| Crystal | Symmetry | System | expt. | Theory | Result |
|---|---|---|---|---|---|
| CaTiSe3 (calcium titanium selenide) | P63/mmc, #194 | - | - | r2SCAN+rVV10 | L* value 61; a* value 6; b* (CIELAB color) -3; C* value in CIELAB color space 6 |
| CaGdO4B | Pnma, #62 | - | - | r2SCAN meta-GGA | electron effective mass along the b axis 0.46 m_0; c-axis electron effective mass 0.77 m_0; conduction-band effective mass along a 0.93 m_0 |
| SnHgCu2TeSe3 | Cm, #8 | - | - | HSE06 hybrid DFT | computed minimum direct band gap 0.29 eV; computed energy gap including spin-orbit interaction 0.19 eV; computed minimum direct band gap with spin-orbit coupling 0.19 eV |
| Y8BiAs3Te4 | R-3m | - | - | r2SCAN+rVV10 | average interband dielectric loss factor ε″ over the 800–2500 nm band 6.0 |
| RbLiZrS3 (rubidium lithium zirconium sulfide) | P21/m, #11 | - | - | r2SCAN meta-GGA | r2SCAN Eg w/o SOC 1.88 eV |
| Sc2CoRh5B2 (scandium cobalt rhodium boride) | P4/mbm, #127 | - | - | r2SCAN meta-GGA | total magnetic moment per atom 0.00 μ_B/atom |
| MoIr intermetallic | P4/mmm, #123 | - | MoIr (Pmma): volume = 14.64 Å³/atom (diffraction) | r2SCAN meta-GGA | volume per atom 14.8 Å3/atom |
| BaRh4As2 (barium rhodium arsenide) | P42/mnm, #136 | - | - | r2SCAN meta-GGA | principal component of the electric field gradient at the barium site -9.71 ×10²¹ V/m²; barium electric field gradient (EFG) asymmetry parameter 0.57; magnitude of CQ(Ba) 55.4 MHz; highest nuclear quadrupole resonance frequency of barium 29.2 MHz; principal component of the electric field gradient at the rhodium site -3.56 ×10²¹ V/m²; rhodium electric field gradient (EFG) asymmetry parameter 0.40 |
| Ca6RuO8 (calcium ruthenium oxide) | Fm-3m, #225 | - | - | r2SCAN meta-GGA | mean Bader atomic volume of calcium 11.8 Å^3; mean Bader atomic volume of ruthenium 11.3 Å^3; mean Bader atomic volume of oxygen 15.8 Å^3 |
| tetragonal strontium hafnate | I4/mcm, #140 | - | - | r2SCAN meta-GGA | Hf 5d PDOS per atom integrated over occupied states 1.8; occupied Hf 5d band center relative to the valence band maximum -2.72 eV; O 2p PDOS per atom integrated over occupied states 5.1; occupied O 2p band center relative to the valence band maximum -1.66 eV |
| Ir3Pt intermetallic | R-3m, #166 | - | - | r2SCAN meta-GGA | real dielectric function ε1(633 nm) -26; imaginary relative permittivity (2nk) at 633 nm 32 |
| KBaScF6 (potassium barium scandium fluoride) | P-31c, #163 | - | - | r2SCAN meta-GGA | F 2p PDOS per atom integrated over occupied states 5.7; occupied F 2p band center relative to the valence band maximum -0.90 eV |
| RbLiMgSe2 | C2/m | - | - | r2SCAN+rVV10 shifted to the HSE06 gap | n∞ 2.01; ε∞ 4.03; real part of the complex refractive index at 589 nm 2.09; zero-frequency electronic birefringence Δn(0) 0.007; birefringence at 589 nm 0.008; νd 18 |
| IrRb4SbCl12 | P4/mmm, #123 | - | - | r2SCAN+rVV10 | computed energy gap including spin-orbit interaction 0.00 eV |
| Ru5Pt4 | I4/mmm | 99Ru Mössbauer spectrum | - | r2SCAN meta-GGA | ⟨δ⟩ relative to Ru metal -0.16 mm/s |
| C13H23BrO | P21, #4 | - | - | r2SCAN+rVV10 | principal component of the electric field gradient at the oxygen site -17.4 ×10²¹ V/m²; oxygen electric field gradient (EFG) asymmetry parameter 0.89; magnitude of CQ(O) 10.8 MHz; highest nuclear quadrupole resonance frequency of oxygen 2.90 MHz; principal component of the electric field gradient at the bromine site 63.6 ×10²¹ V/m²; bromine electric field gradient (EFG) asymmetry parameter 0.03 |